Simulation summary

According to PBEsol, hawleyite (CdS) (-2% (001) biaxial strain) has a calculated E_gap of 0.97 eV. Experimentally, unstrained CdS (sphalerite, F-43m) has a band gap of 2.42 eV (298 K).

At the LDA level, CdCl2-type NiCl2 in R-3m (+1% biaxial strain in the (0001) plane) shows a V/N of 18.2 Å3/atom. In the lab, unstrained NiCl2 (R-3m) shows a volume of 20.31 Å³/atom (diffraction).

According to PBE, HfSiC2 in R3m (under an applied pressure of 3 GPa) has a lowest optical phonon frequency at Γ (imaginary shown as negative) of 126.6 cm⁻¹.

According to PBEsol, TaSi2C3 in P3m1 (+1.5% uniaxial strain along [0001]) has a mean density of states in a window of roughly ±0.2 eV centred on E_F of 0.418 states/eV per atom, an energy difference ΔE with respect to the unstrained lattice of 3.241 meV per atom and a uniaxial stress σ (positive in tension) of 5.877 GPa.

At the r2SCAN level, Cu4Ga2O7 in P63/mmc shows a magnetic moment of 0.31 Bohr magnetons per atom.

According to PBE, Y6TaNbO14 in C2/m has an orientationally averaged effective hole mass (harmonic average) of 1.756 m_0.

According to LDA, CuAsH4 in Cmmm (under an applied pressure of 4 GPa) has a calculated E_gap of 0.00 eV.

At the PBEsol level, a 2D form of SnSeTe (using the ZrSeTe cell parameters) (remark: doubtful) shows a work function Φ of 5.05 eV.

At the r²SCAN+D3(BJ) level, TiMoS4 in P-6m2 (using the WMoS4 cell parameters) shows a mean NN distance of 2.394 Å and a mean bond length between the Ti site and its 6 nearest neighbours of 2.388 Å.

According to PBE, a sheet of Hf2Zr2S3Se5 has a calculated direct gap E_g,dir of 0.566 eV.

According to MACE-MPA-0 (machine-learned potential), IrPd2NiGe2 in P-4m2 (-2.4% uniaxial strain along [100]) has a V/N of 14.9 Å3/atom.

According to PBE, IrCoNiAl in F-43m has a formation energy of -0.32 eV per atom.